{"formula": "Mg2HgSeTe2", "sg": "I-4m2", "xc": "hybrid DFT (HSE06)", "computed band gap [eV]": 1.60}
{"formula": "tetragonal YOCl", "sg": "P4/nmm", "case": "+1.5% biaxial strain in the (001) plane", "xc": "rev-vdW-DF2", "computed band gap [eV]": 5.13}
{"formula": "CrMnTe₂", "sg": "P-3m1", "case": "in the CrFeTe₂ lattice", "xc": "DFT (PBE)", "average DOS within approximately ±0.2 eV of the Fermi level [states/eV per atom]": 1.183, "mean Fermi speed [10⁵ m/s]": 2.292, "spin polarization ratio near the Fermi energy [%]": -34.04, "maximum spin magnetic moment on a single atom [μB]": 2.850}
{"formula": "GaP", "experiment": "electron mass 0.25 m_e (n-type, cyclotron mass, B along [100], pulsed-field cyclotron resonance)", "xc": "PBE+D3", "remark": "doubtful", "average electron effective mass [mₑ]": 0.19}
{"formula": "α-cristobalite SiO₂", "sg": "P4₁2₁2", "experiment": "formation enthalpy -909.5 kJ/mol (α-cristobalite, 298 K)", "xc": "DFT (PBEsol)", "enthalpy of formation [eV atom⁻¹]": -2.87}
{"formula": "MgSnO₃", "sg": "R32", "case": "+1.2% uniaxial deformation along [11-20]", "xc": "DFT-LDA", "energy difference ΔE with respect to the unstrained lattice [meV atom⁻¹]": 1.101, "uniaxial stress (+ tensile, − compressive) [GPa]": 2.715}
{"formula": "CdGa₂Pb₂", "sg": "Cmmm", "xc": "PBE+D3(BJ)", "average DOS within approximately ±0.2 eV of the Fermi level [states/eV per atom]": 0.496}
{"formula": "Fe7Pt8Co", "sg": "Cmmm", "xc": "DFT (PBEsol)", "magnetic moment [μB/atom]": 1.54}
{"formula": "SrTi2B2O7", "sg": "R32", "case": "on the lattice of SrAl2B2O7", "xc": "DFT (r2SCAN)", "maximum spin magnetic moment on a single atom [μB]": 0.899}
{"formula": "orthorhombic CsSnBr₃", "xc": "DFT (r2SCAN)", "volume [Å^3/atom]": 37.4}
{"formula": "Sc₈AlInN₁₀", "sg": "P2/m", "xc": "RPBE", "computed smallest direct gap [eV]": 0.471}
{"formula": "Li2ZnSnS4", "sg": "I-42m", "experiment": "Li2ZnSnS4 (Pc): band gap 2.87 eV (powder, diffuse reflectance)", "xc": "DFT-LDA", "computed smallest direct gap [eV]": 1.549}
{"formula": "Ni₃Fe", "sg": "Pmmn", "case": "+4.5% [100]/[001] shear strain", "experiment": "unstrained Ni3Fe (Cu3Au type, Pm-3m): saturation moment per atom 1.2 μB (0 K, ordered state)", "xc": "DFT (PBEsol)", "magnetic moment [μB/atom]": 1.12}
{"formula": "InBAsP", "sg": "Pmn2₁", "xc": "HSE06@PBE", "computed band gap [eV]": 0.82}
{"formula": "Pb2SnTiO6", "sg": "R3m", "case": "+1% biaxial strain in the (0001) plane", "xc": "DFT (PBE)", "lattice strain Δd/d_0 of the (0001) planes [%]": -0.602}
{"formula": "Ni₂Pd₂GeSi₃", "sg": "Pm", "case": "in the Pt₂Pd₂GeSi₃ lattice", "xc": "DFT (PBE)", "computed band gap [eV]": 0.00}